DFT results

compound	space group	system	theory	result	observed
SrCa2Mn2O7	I4/mmm, No. 139	-	r2SCAN	volume 11 A^3/atom	-
La2BeNiO6	Fm-3m, No. 225	-	r2SCAN	calculated bandgap energy 1.0 eV	-
LiVO2	Cmc2_1, No. 36	-	r2SCAN+U	calculated density 4.07 g/cm³; decomposition energy ΔE_d (compound minus competing phases) 38 meV atom⁻¹	LiVO2 (R-3m): density 4.4 g/cm³
ZnMn2GeN4	I-42m, No. 121	-	r2SCAN	volume 12 A^3/atom	-
MgNb2B6	P6/mmm, No. 191	-	r2SCAN	magnetic moment 0.0 Bohr magnetons per atom	-
CuRh2O6	Pnnm, No. 58	spin-restricted	r2SCAN	formation enthalpy -0.7 eV atom⁻¹	-
CrSbO4 (chromium antimonate)	I4_1md, No. 109	-	r2SCAN+U	maximum altermagnetic spin splitting 0.40 eV; avg. altermagnetic splitting ΔE_avg 0.073 eV; energy of the lowest non-altermagnetic order relative to the lowest altermagnetic order 3.3 meV per magnetic atom	-
Li2La2Ti3O10	I4/mmm	-	r2SCAN+U	formation enthalpy -3.4 eV atom⁻¹	-
Sc2CrFeSi2	P2_1/m, No. 11	spin-restricted	r2SCAN	volume 15 A^3/atom	-
TlBa2InS4	Ama2, No. 40	-	r2SCAN+rVV10	magnetic moment 0.0 Bohr magnetons per atom	-
BiAu3I6	C2/m	-	r2SCAN+rVV10	calculated smallest valence-to-conduction band separation at the same k-point 1.47 eV	-
CsAsF4	P21	-	r2SCAN	calculated density 3.89 g/cm³	-
Li2PtGe	F-43m, No. 216	-	r2SCAN	formation enthalpy -0.7 eV atom⁻¹	-
KInTe2	I4/mcm, No. 140	-	DD-r2SCANH with spin-orbit coupling	calculated bandgap energy 1.9 eV	-
manganese germanium phosphide chalcopyrite	-	-	HSE06+D3	volume 20 A^3/atom	-
Sc3Hf2Pt3	P6_3/mcm, No. 193	-	r2SCAN	volume 20 A^3/atom	-
SrCdO2	Pmmm, No. 47	-	HSE06	calculated bandgap energy 2.5 eV	-
ZnFe2Se4	I-4, No. 82	-	r2SCAN	formation enthalpy -0.5 eV atom⁻¹	-
KVCl3	P6_3/mmc, No. 194	-	PBE	volume 26 A^3/atom	-
RbIO3	R3m	-	HSE06	calculated smallest valence-to-conduction band separation at the same k-point 4.26 eV; calculated density 4.48 g/cm³; decomposition energy ΔE_d (compound minus competing phases) -103 meV atom⁻¹	optical gap 4.0 eV (at an unstated temperature), density 4.56 g/cm³
NbPb7S2	P-6m2, No. 187	wavelength: 633, thickness: 10	r2SCAN+rVV10	chroma √(a*² + b*²) 2; solar absorption efficiency of a flat surface 26 %; visible light transmittance of a 10 nm thick film 20 %; bandwidth of hyperbolic dispersion 0.00 eV	-
Ca2CuZn2Sb3	P-3m1, No. 164	-	HSE06	calculated smallest valence-to-conduction band separation at the same k-point 0.14 eV; calculated density 5.32 g/cm³; decomposition energy ΔE_d (compound minus competing phases) 0 meV atom⁻¹	-
Rb2Pb2Te3	I2_13, No. 199	-	r2SCAN	calculated bandgap energy 1.5 eV	-
double perovskite barium lutetium tantalate	-	-	r2SCANh	volume 15 A^3/atom	-
Tl2ZnSe4	I-4, No. 82	-	HSE06	calculated smallest valence-to-conduction band separation at the same k-point 1.02 eV	-
SrCaPb	F-43m, No. 216	-	r2SCAN	calculated density 4.64 g/cm³; decomposition energy ΔE_d (compound minus competing phases) 74 meV atom⁻¹; cohesive energy per atom 2.92 eV atom⁻¹	-
CrVF6	R-3, No. 148	-	r2SCAN	bulk elastic modulus 40 GPa	-
NaYS2 (sodium yttrium sulfide)	R-3m, No. 166	-	HSE06	formation enthalpy -2.1 eV atom⁻¹	-
CeCo2P2	I4/mmm, No. 139	-	r2SCAN	shear elastic modulus 108.6 GPa; modulus of elasticity 258 GPa	-
PdScO2	P6_3/mmc, No. 194	-	r2SCAN	bulk elastic modulus 156 GPa	-
PdPtI4	C2221	-	HSE06+D3	magnetic moment 0.0 Bohr magnetons per atom	-
Ba3MgTi2O8	P-3m1	-	r2SCAN	ε_∞ (r2SCAN) 3.72	-